Computed values

## C2PdRb2 (No. 164)
AM05 results
remark: without LO-TO splitting
highest phonon wavenumber at q = 0 (without LO–TO splitting): 1817 cm⁻¹
measured: highest zone-centre phonon = 1842 cm⁻¹ (powder, Raman)

## Ca3SiSe (Imma), -2% biaxial strain in the (001) plane
MACE-MPA-0+D3(BJ) (machine-learned potential) results
remark: without LO-TO splitting
highest phonon wavenumber at q = 0 (without LO–TO splitting): 254 cm⁻¹

## BN (No. 216), -2.4% biaxial (001) strain at constant perpendicular cell length
PBE results
remark: without LO-TO splitting
highest phonon wavenumber at q = 0 (without LO–TO splitting): 1093 cm⁻¹
measured: unstrained BN (F-43m): highest zone-centre phonon = 1054 cm⁻¹

## ZrNbSi2 (Pm)
MACE-MPA-0 (machine-learned potential) results
remark: without LO-TO splitting
highest phonon wavenumber at q = 0 (without LO–TO splitting): 385 cm⁻¹

## Ba2O9SrZr3 (No. 25)
rigid-ion Morse (force field) results
remark: doubtful; without LO-TO splitting
highest phonon wavenumber at q = 0 (without LO–TO splitting): 880 cm⁻¹

## NiPdSi2 (No. 31)
PET-OMat-S (machine-learned potential) results
remark: without LO-TO splitting
highest phonon wavenumber at q = 0 (without LO–TO splitting): 415 cm⁻¹

## B20 CoGe, under 2 GPa pressure
r2SCAN results
remark: without LO-TO splitting
highest phonon wavenumber at q = 0 (without LO–TO splitting): 304 cm⁻¹

## AlIn3P4 (No. 215)
PBE results
remark: without LO-TO splitting
highest phonon wavenumber at q = 0 (without LO–TO splitting): 379 cm⁻¹

## Mg2GaVP4 (I-4), -1% biaxial strain in the (100) plane
r2SCAN results
remark: without LO-TO splitting
highest phonon wavenumber at q = 0 (without LO–TO splitting): 420 cm⁻¹

## wurtzite GaP
SevenNet-l3i5+D3(BJ) (machine-learned potential) results
remark: without LO-TO splitting
highest phonon wavenumber at q = 0 (without LO–TO splitting): 346 cm⁻¹
measured: GaP (zinc blende, F-43m): highest zone-centre phonon = 367.3 cm⁻¹ (300 K, Raman scattering)

## hcp Fe, biaxially strained by +1% in the (0001) plane
optB88-vdW results
remark: without LO-TO splitting
highest phonon wavenumber at q = 0 (without LO–TO splitting): 394 cm⁻¹

## L10 NiFe (P4/mmm), +3% uniaxial strain along [001], other dimensions held
MACE-MPA-0 (machine-learned potential) results
remark: without LO-TO splitting
highest phonon wavenumber at q = 0 (without LO–TO splitting): 237 cm⁻¹

## PtSe4Sn, sheet, ε_biax = +0.5% in plane
PET-OMAD-S (machine-learned potential) results
remark: without LO-TO splitting
highest phonon wavenumber at q = 0 (without LO–TO splitting): 230 cm⁻¹

## Al3BGa2P6 (No. 156)
PET-OMAD-S (machine-learned potential) results
remark: without LO-TO splitting
highest phonon wavenumber at q = 0 (without LO–TO splitting): 680 cm⁻¹

## half-Heusler BiLuNi, biaxially strained by -0.5% in the (001) plane
PBE results
remark: without LO-TO splitting
highest phonon wavenumber at q = 0 (without LO–TO splitting): 172 cm⁻¹

## In2NP (P3m1)
PBE results
remark: without LO-TO splitting
highest phonon wavenumber at q = 0 (without LO–TO splitting): 467 cm⁻¹